Calculations on cubic strontium difluoride [Fm3̄m, #225] with WC yield a cell volume per atom of 15.9 Å^3/atom. In experiments on SrF2 (Fm-3m), the volume is 16.26 Å³/atom (diffraction).
Calculations on KNiPS₄ [P4₂/mnm, #136] ((001)-plane biaxial strain: +1%) with DFT (r2SCAN) yield a cell volume per atom of 26.9 Å^3/atom.
Calculations on AlO₆RuSb₂ [C2/m, #12] with PW91 yield a cell volume per atom of 12.1 Å^3/atom.
With PBE+D3(BJ), we obtain for Re₄S₃Se₃Te₂ [Pm, #6] a cell volume per atom of 19.9 Å^3/atom.
With r2SCAN+D3(BJ), we obtain for MoReSe₄ [P6̄m2, #187] (P = 6 GPa) a cell volume per atom of 18.5 Å^3/atom.
Calculations on MnO₆ReSr₂ [Fm3̄m, #225] with SevenNet-l3i5 (machine-learned potential) yield a cell volume per atom of 13.4 Å^3/atom.
With EAM (force field), we obtain for fcc aluminium a cell volume per atom of 16.6 Å^3/atom. As measured, Al (Fm-3m) has a volume of 16.41 Å³/atom (diffraction).
With MACE-MPA-0 (machine-learned potential), we obtain for CuRh [Pmma, #51] (uniaxially strained by -1.2% along [010]) a cell volume per atom of 13.2 Å^3/atom.
Calculations on gallium sesquioxide [R3m, #160] with DFT (r2SCAN) yield a cell volume per atom of 10.2 Å^3/atom. When Ga2O3 (C2/m) is measured, the volume is 10.44 Å³/atom (273 K, diffraction).
Calculations on ordered Zr₀.₅Ti₀.₅N [R3̄m, #166] with SevenNet-l3i5 (machine-learned potential) yield a cell volume per atom of 11.0 Å^3/atom.
With PET-MAD-S 1.6 (machine-learned potential), we obtain for CuRb₅Se₃ [P6̄2m, #189] a cell volume per atom of 40.1 Å^3/atom.
With SCAN, we obtain for InN₈Sc₅Y₂ [C222, #21] a cell volume per atom of 12.4 Å^3/atom.
With PET-OMat-S (machine-learned potential), we obtain for O₁₀Sr₄Ti₃ [I4/mmm, #139] a cell volume per atom of 13.0 Å^3/atom.
With DFT (PBE), we obtain for Ba₂O₆TiW [P4/mmm, #123] a cell volume per atom of 13.3 Å^3/atom.
With PET-OMat-S (machine-learned potential), we obtain for Al₃C₅Zr₃ [P6₃/mmc, #194] (P = 4.5 GPa) a cell volume per atom of 12.0 Å^3/atom.
Calculations on Cd2SSe [P3m1] (+0.5% biaxial strain in the (0001) plane) with PET-OMat-S+D3(BJ) (machine-learned potential) yield a cell volume per atom of 27.1 Å^3/atom.
Calculations on ordered In₀.₅Al₁.₅O₃ [Cm, #8] ((100)-plane biaxial strain: -0.75%) with DFT (PBEsol) yield a cell volume per atom of 10.5 Å^3/atom.
Calculations on GeRuSe4 [Cmmm] with PET-OMAD-S (machine-learned potential) yield a cell volume per atom of 21.6 Å^3/atom.
Calculations on ordered Ge₀.₂Si₀.₈C [Cm, #8] (uniaxially strained by +3% along [010]) with PET-OMAD-S (machine-learned potential) yield a cell volume per atom of 10.8 Å^3/atom.
With DFT (PBE), we obtain for cubic Ba₂BiO₆Ta (uniaxially strained by +0.75% along [001]) a cell volume per atom of 16.4 Å^3/atom.
With MACE-MPA-0 (machine-learned potential), we obtain for CoRu [Pm3̄m, #221] a cell volume per atom of 12.5 Å^3/atom.
With DFT (PBE), we obtain for Na₂NbO₆Ta [R3, #146] ((0001)-plane biaxial strain: -0.75%) a cell volume per atom of 13.2 Å^3/atom.
With DFT (LDA), we obtain for Cd₇S₆Se [R3m, #160] a cell volume per atom of 24.8 Å^3/atom.
Calculations on vanadium(III) nitride [P6₃/mmc, #194] ((0001)-plane biaxial strain: -3%) with DFT (r2SCAN) yield a cell volume per atom of 8.2 Å^3/atom. Experiment gives unstrained VN (Fm-3m) a volume of 8.79 Å³/atom (diffraction).
With DFT (PBEsol), we obtain for Hf2Ag [I4/mmm] a cell volume per atom of 19.8 Å^3/atom.
With PBEsol+D3(BJ), we obtain for AlBNP [P-6m2] (at 1 GPa) a cell volume per atom of 13.8 Å^3/atom.
Calculations on Al₁₁Ti₃W₂ [P4mm, #99] with EAM (force field) yield a cell volume per atom of 16.9 Å^3/atom.
Calculations on Fe2CoPd [P-6m2] with SevenNet-0 (machine-learned potential) yield a cell volume per atom of 13.3 Å^3/atom.
With DFT (LDA), we obtain for CuAu-ordered Ga₀.₅Al₀.₅As (uniaxially strained by -1.5% along [100]) a cell volume per atom of 22.0 Å^3/atom.
With SevenNet-l3i5+D3(BJ) (machine-learned potential), we obtain for WMoSe4 [P-6m2] a cell volume per atom of 20.0 Å^3/atom.
With GFN1-xTB (tight binding), we obtain for ordered Sn₀.₂₅Si₀.₂₅Ge₀.₅ [I4̄2d, #122] (uniaxially strained by -1% along [001]) a cell volume per atom of 25.1 Å^3/atom.
Calculations on Y2TaNbO8 [P2] (at 4 GPa) with DFT (PBE) yield a cell volume per atom of 12.2 Å^3/atom.